CsK2OCl in P4/mbm, in the RbK2OCl lattice | DSH | calculated minimum direct energy gap 3.872 eV
double perovskite MgLa2GeO6, under 5 GPa pressure | PBE0 | calculated minimum direct energy gap 6.933 eV
RbLiZnSe2 in I-4m2 | LDA | calculated minimum direct energy gap 1.632 eV
RuGa2 in Fddd | PBEsol (remark: doubtful: the gap is so narrow that the bands may be crossed or inverted) | calculated minimum direct energy gap 0.990 eV
Y2Se3 in C2/c, on the lattice of Sc2Se3 | evGW0@r²SCAN | calculated minimum direct energy gap 1.689 eV
Al3PBi2 in P3m1, in the Al3PSb2 lattice | HSE12 | calculated minimum direct energy gap 0.475 eV
HfZrTiSe6 in P312, under 1 GPa pressure | r²SCAN+D3(BJ) | calculated minimum direct energy gap 0.796 eV
Ba2In2O5 in Ima2, +2.4% [100] uniaxial strain | B3LYP | calculated minimum direct energy gap 2.441 eV; vs experiment: Ba2In2O5 (Ima2): optical gap = 2.94 eV (at an unstated temperature, by diffuse reflectance spectroscopy, on a polycrystal)
In3AlP2As2 in P3m1, -4.5% uniaxial strain along [1-100] | LDA (remark: doubtful: the gap is so narrow that the bands may be crossed or inverted) | calculated minimum direct energy gap 0.090 eV
AgBSe2 in Cc, at 4 GPa | N12-SX | calculated minimum direct energy gap 1.910 eV
Bi3S3O2 in I4/mmm, -3% uniaxial strain along [100] | HISS | calculated minimum direct energy gap 0.877 eV
Li2CdSnS4 in I-42m, (001) plane strained biaxially by -3% | RS-DDH | calculated minimum direct energy gap 3.530 eV; vs experiment: unstrained Li2CdSnS4 (orthorhombic, Pmn21): band gap = 3.26 eV